Computed values

Calculations on trigonal Cu2C2N2SeS (P3m1, no. 156) ((1+1) SL) with r2SCAN meta-GGA yield a hole effective mass (harmonic mean over directions) of 0.646 m_0.
With HSE06 hybrid DFT, we obtain for hexagonal intermetallic UCuSn (P63/mmc, no. 194) a total magnetic moment per atom of 0.95 μB/atom.
Calculations on tetragonal Pb2SeS (P4/mmm, no. 123) ((1+1) SL) with GGA-PBEsol yield a G_Hill of 31.48 GPa, a Hill Young's modulus EH of 79.68 GPa, a polycrystalline Poisson's ratio ν (Hill average) of 0.266, a longitudinal wave speed cL in a polycrystal of 3.500 km/s, a S-wave velocity of the polycrystalline material of 1.977 km/s and a Debye temperature (elastic) of 218.0 K.
With GGA-PBEsol, we obtain for monoclinic scandium indium niobium oxide (ScInNb2O8) (P21, no. 4) ((2+2) SL) (remark: doubtful) a hole effective mass (harmonic mean over directions) of 3.444 m_0.
With r2SCAN meta-GGA, we obtain for orthorhombic Y2Co4SiGe (Amm2, no. 38) ((1+1) SL) (remark: doubtful) a volume per atom of 15.8 Å³/atom.
With GGA-PBEsol, we obtain for rhombohedral CaAsH (R3m, no. 160) a bulk elastic modulus of 43 GPa.
Calculations on scheelite-type strontium molybdate (I41/a, no. 88) with GGA-PBEsol yield a formation enthalpy of -2.61 eV per atom. Experimentally, it has a formation enthalpy of -370 kcal/mol (298 K).
Calculations on Cs3Rb3TeSe5 (P31m) (1 + 1 superlattice) with r2SCAN meta-GGA yield a median optical transition energy of 6.017 eV.
Calculations on monoclinic ZrTiSe2S2 (P21/m, no. 11) ((2+2) SL) with r2SCAN+D3(BJ) yield a calculated density of 4.471 g cm⁻³, a mean nearest-neighbour distance of 2.500 Å, a length of lattice vector a of 6.250 Å, a lattice constant b of 3.609 Å, a c of 11.89 Å and a ∠(a, c) of the conventional cell of 90.19 °.
Calculations on cubic intermetallic MgZrCo4 (F-43m, no. 216) with HISS (remark: doubtful: the run may have ended in a false, metastable or unconverged electronic or spin state) yield a total magnetic moment per atom of 0.69 μB/atom.
With r2SCAN+SOC, we obtain for Ti6TeS (Amm2) (1 + 1 superlattice) a formation enthalpy of -0.62 eV per atom.
With r2SCAN meta-GGA, we obtain for tetragonal titanium tantalum vanadium nitride (Ti2TaVN2) (P4mm, no. 99) a volume per atom of 11.9 Å³/atom.
With PET-MAD-S 1.6 (machine-learned potential), we obtain for orthorhombic intermetallic TaTiW2 (Pmma, no. 51) ((4+4) SL) a volume per atom of 16.4 Å³/atom.
With r2SCAN meta-GGA, we obtain for TaNbCr3Co (P2/c) (2 + 2 superlattice) (remark: doubtful: it includes the strain energy of another functional's geometry) a formation enthalpy of 0.07 eV per atom.
With HSE06 hybrid DFT, we obtain for BaMgSbH (P4/nmm) a calculated Eg of 1.45 eV.
Calculations on Ta4MoWFe2 (P4/mmm) (1 + 1 superlattice) with MACE-MPA-0 (machine-learned potential) yield a G_Hill of 99.39 GPa, a Hill Young's modulus EH of 266.0 GPa, a C11 of 468.5 GPa, a C12 of 176.2 GPa, a C13 of 180.5 GPa and a C33 of 454.9 GPa.
Calculations on a freestanding sheet of TaNbCSe2 (parallel bilayer, Se-on-Nb stacking) with r2SCAN+D3(BJ) yield a bilayer binding energy of 0.507 J/m2.
With optB88-vdW, we obtain for tetragonal SiGeS4 (I-4, no. 82) ((1+1) SL) (remark: doubtful: it relaxed to a cell whose proportions differ from the given one's by over 8%) a hole effective mass (harmonic mean over directions) of 1.181 m_0, a G_Hill of 19.75 GPa, a Hill Young's modulus EH of 48.64 GPa, a maximum phonon frequency at Γ (simulation cell) of 503.8 1/cm, a polycrystalline Poisson's ratio ν (Hill average) of 0.231 and a longitudinal wave speed cL in a polycrystal of 4.515 km/s.
Calculations on tetragonal magnesium ruthenium cobalt carbide (MgRu2CoC) (P4/mmm, no. 123) with GGA-PBEsol yield a length of lattice vector a of 4.013 Å, a c of 3.739 Å, a calculated density of 8.202 g cm⁻³, a mean nearest-neighbour distance of 2.099 Å and an avg. distance from Ru to its 2 NNs of 2.006 Å.
With GGA-PBEsol, we obtain for orthorhombic intermetallic Au2AgIn (Pmmn, no. 59) a formation enthalpy of -0.15 eV per atom.
Calculations on tetragonal Hf2ZrGeN4O2 (P4mm, no. 99) ((1+1) SL) with HSE06 hybrid DFT yield a volume per atom of 16.2 Å³/atom.
Calculations on a sheet of Mn2Ga2Se5 (two layers, turned 180°, Se over a deeper Se) with rVV10 (remark: doubtful) yield an electron spin polarization in an energy window around EF of -0.32 %.
Calculations on tetragonal intermetallic VPt (P4/mmm, no. 123) with optB86b-vdW yield a calculated Eg of 0.00 eV.
Calculations on tetragonal intermetallic Ti3Au (P4/mmm, no. 123) with GGA-PBEsol yield a volume per atom of 16.4 Å³/atom. When Ti3Au (Pm-3m) is measured, the volume is 17.83 Å³/atom (diffraction).
Calculations on orthorhombic Mg2PN3 (Cmc21, no. 36) with GGA-PBEsol yield a hole effective mass (harmonic mean over directions) of 1.155 m_0.
Calculations on trigonal PtTeS (P3m1, no. 156) with rev-vdW-DF2 yield a volume per atom of 20.9 Å³/atom.
With r2SCAN meta-GGA, we obtain for TaTiSi2 (Pmc21) (2 + 2 superlattice) a volume per atom of 14.9 Å³/atom.
Calculations on triclinic potassium indium gallium sulfide (K2InGaS4) (P1, no. 1) ((2+2) SL) with r2SCAN meta-GGA yield an avg. distance from Ga to its 4 NNs of 2.292 Å.
With WC, we obtain for hexagonal intermetallic AgCuIn2 (P-6m2, no. 187) a volume per atom of 18.8 Å³/atom.
Calculations on tetragonal barium lithium copper oxide (BaLiCuO2) (P-4m2, no. 115) ((2+2) SL) with HSE06 hybrid DFT yield a calculated density of 4.899 g cm⁻³, a mean nearest-neighbour distance of 1.978 Å, a length of lattice vector a of 5.687 Å, a c of 10.05 Å, an avg. distance from Cu to its 2 NNs of 1.836 Å and an avg. distance from Li to its 2 NNs of 1.811 Å.
With optB88-vdW, we obtain for monoclinic CoPdPt6Si2Ge2 (Pm, no. 6) ((1+1) SL) (remark: doubtful: it includes the strain energy of another functional's geometry) a formation enthalpy of -0.38 eV per atom.
With WC, we obtain for tetragonal intermetallic Sr2HgSn (P4/mmm, no. 123) an electronic density of states near the Fermi level (within about 0.4 eV) of 0.448 states/eV per atom.